DFT results

* orthorhombic NaYSeTe (space group I2₁2₁2₁): SevenNet-0 (machine-learned potential) formation enthalpy -1.28 eV/atom
* tetragonal PtNi₃Ge₂ (space group P4mm): mBEEF (remark: doubtful: it includes the strain energy of another functional's geometry) formation enthalpy -0.39 eV/atom
* V6C3N (space group R3): optB88-vdW (remark: doubtful: it includes the strain energy of another functional's geometry) formation enthalpy -0.73 eV/atom
* trigonal SrEuCu₂As₂ (space group P3̄m1): PET-OMat-S (machine-learned potential) formation enthalpy -0.82 eV/atom
* monoclinic Cd₃AsBr₃ (space group Pm): r2SCAN+D3(BJ) (remark: doubtful: it includes the strain energy of another functional's geometry) formation enthalpy -0.79 eV/atom
* rhombohedral Si₅C₃ (space group R3m): rev-vdW-DF2 (remark: doubtful: it includes the strain energy of another functional's geometry) formation enthalpy 0.21 eV/atom
* monoclinic ordered Ga₀.₅Al₀.₅BAs₂ (space group Pm): PET-OMat-S (machine-learned potential) formation enthalpy 0.02 eV/atom
* rhombohedral Mg₃TaRh₄ (space group R3̄m): rMS-RPBEl formation enthalpy -0.60 eV/atom
* tetragonal Ca₂MgY (space group P4mm): PET-OMAD-S (machine-learned potential) formation enthalpy 0.00 eV/atom
* TiCu4 (space group I4/m): AM05 formation enthalpy -0.08 eV/atom; vs measured: TiCu4 (Pnma): formation enthalpy -27.65 kJ/mol, or -0.05731 eV/atom (calorimetry)
* orthorhombic ordered Sr₀.₅Ca₀.₅PtGe₃ (space group Amm2): DFT (PBEsol) formation enthalpy -0.64 eV/atom
* Sb6O8S (space group R-3): SevenNet-0 (machine-learned potential) formation enthalpy -1.21 eV/atom
* tetragonal ZrRh₂Ag (space group P4/mmm): SCAN (remark: doubtful: it includes the strain energy of another functional's geometry) formation enthalpy -0.55 eV/atom
* tetragonal Ba₂IrH₅ (space group I4mm): RPA@r2SCAN formation enthalpy -0.58 eV/atom
* cubic ordered TiPtSn₀.₂₅Si₀.₇₅ (space group P4̄3m): LAK (remark: doubtful: it includes the strain energy of another functional's geometry) formation enthalpy -0.95 eV/atom
* monoclinic V₅Pt (space group C2/m): r2SCAN+SOC formation enthalpy -0.33 eV/atom
* Pd6InSb (space group P-6m2): PET-OMat-S (machine-learned potential) formation enthalpy -0.43 eV/atom
* tetragonal PbGe₁₃ (space group I4̄m2): DFT (PBEsol) formation enthalpy 0.06 eV/atom
* rhombohedral Li₄CaBi₂ (space group R3̄m): optB88-vdW formation enthalpy -0.71 eV/atom
* tetragonal ZnIn₂SnN₄ (space group I4̄2m): r2SCAN meta-GGA formation enthalpy -0.07 eV/atom
* Y4N2Br5Cl (space group Cm): PET-OMAD-S (machine-learned potential) formation enthalpy -2.06 eV/atom
* monoclinic ordered In₁.₅Al₀.₅NAs (space group C2): HSE06 hybrid DFT formation enthalpy -0.23 eV/atom
* cubic ordered AlSb₀.₂₅As₀.₇₅ (space group Pm3̄m): DFT-LDA formation enthalpy -0.15 eV/atom
* monoclinic Zr₂CoNi (space group P2₁/m): DFT (PBEsol) formation enthalpy -0.43 eV/atom